Calculated properties

GW (G0W0@PBE) run on dirubidium telluride (P63/mmc) finished: calculated lowest direct band-gap energy E_dir = 2.959 eV
PBE run on B1 hafnium(IV) carbide finished: cell parameter a = 4.657 Å, crystal density = 12.53 g/cm^3, nearest-neighbor distance averaged over all atoms = 2.328 Å, shortest Hf–X distance (X in the first shell) = 2.328 Å, longest Hf–neighbour distance in the first coordination sphere = 2.328 Å; vs observed: a = 4.64 Å, density 12.6 g/cm³ (theoretical density)
HSE06@PBE run on In2GaAlSe6 (Cm) finished: calculated lowest direct band-gap energy E_dir = 1.504 eV
optB88-vdW run on WVS2Se2 (P3m1) finished: calculated electronic band gap = 0.0 eV
PBEsol run on NaLiSe2 (P63/mmc), constrained to the NaLiS2 lattice finished: reciprocal of the direction-averaged inverse hole effective mass = 0.526 m_e
MACE-MPA-0 (machine-learned potential) run on P2O5 (Fdd2) finished: mean atomic volume = 14 Å³ per atom; vs observed: volume 12.45 Å³/atom (diffraction)
r²SCAN run on Au2InGaO4 (C2/m), -3% [001] uniaxial strain, lateral dimensions fixed finished: nearest-neighbor distance averaged over all atoms = 2.021 Å, shortest Ga–X distance (X in the first shell) = 1.955 Å, longest Ga–neighbour distance in the first coordination sphere = 2.030 Å
AM05 run on Cu3Au-type Ni3Mn finished: B0 = 201 GPa
PBEsol run on sodium bismuth disulfide (P4/mmm) finished: mean atomic volume = 22 Å³ per atom
PBE run on Sr2ZrTiO6 (Amm2) (remark: doubtful: it includes the strain energy of another functional's geometry) finished: enthalpy of formation = -3.2 eV/atom
PBEsol run on MgCdZnO3 (Cm) finished: calculated lowest direct band-gap energy E_dir = 0.734 eV
HSE06@PBE run on KAlSiO4 (P31c), -3% biaxial strain in the (0001) plane, other dimensions held finished: calculated lowest direct band-gap energy E_dir = 6.554 eV
PET-OMat-S (machine-learned potential) run on Sc4InN5 (Immm), -0.8% biaxial strain in the (010) plane finished: mean atomic volume = 12 Å³ per atom
HSE06@PBE run on HfPtS4 (P2/m), +1.5% (100) biaxial strain finished: calculated lowest direct band-gap energy E_dir = 1.856 eV
PBE run on PdNb2S6, atomically thin sheet, +3.6% in-plane biaxial strain finished: D(E) averaged from about 0.2 eV below to about 0.2 eV above EF = 0.118 states/eV per atom, energy difference ΔE with respect to the unstrained lattice = 25.75 meV per atom, average in-plane stress (tensile positive) = 3.404 N/m
HSE06@PBE run on 4H-Si (P63/mmc) finished: calculated electronic band gap = 1.1 eV; vs observed: Si (crystalline, Fd-3m): band gap 1.1 eV
PET-OMAD-S+D3(BJ) (machine-learned potential) run on Hf2ZrTiO8 (Pm), -2.4% uniaxial deformation along [001] finished: mean atomic volume = 11 Å³ per atom
PBE run on tetragonal lead(II) titanate (P4mm), -1.2% (110) biaxial strain finished: cell parameter a = 3.824 Å, length of lattice vector c = 4.694 Å, crystal density = 7.331 g/cm^3, nearest-neighbor distance averaged over all atoms = 1.989 Å, shortest Ti–X distance (X in the first shell) = 1.748 Å, longest Ti–neighbour distance in the first coordination sphere = 1.748 Å; vs observed: unstrained PbTiO3 (P4mm): density 7.9 g/cm³ (single crystal); unstrained PbTiO3 (tetragonal perovskite, P4mm): a = 3.904, c = 4.152 Å (300 K)
HSE06 run on Sc5InN6 (C2/m) finished: calculated lowest direct band-gap energy E_dir = 2.335 eV
rev-vdW-DF2 run on GeSi3C6 (R3m), at a pressure of 0.5 GPa finished: cell parameter a = 2.813 Å, length of lattice vector c = 44.29 Å, crystal density = 3.758 g/cm^3, nearest-neighbor distance averaged over all atoms = 1.743 Å, shortest Si–X distance (X in the first shell) = 1.818 Å, longest Si–neighbour distance in the first coordination sphere = 2.385 Å
HSE06@PBE run on In2AlN3 (Cmc21), at a pressure of 5 GPa finished: calculated lowest direct band-gap energy E_dir = 1.597 eV
PBE run on MgTm4Fe (F-43m) finished: enthalpy of formation = 0.0 eV/atom
PET-OMat-S (machine-learned potential) run on LaLuAl2O6 (I-42m) finished: lowest q = 0 optical phonon frequency ν_opt (minus sign if imaginary) = -161.6 1/cm
PBEsol run on SnSiGeO6 (P1), +0.8% (010) biaxial strain finished: mean atomic volume = 15 Å³ per atom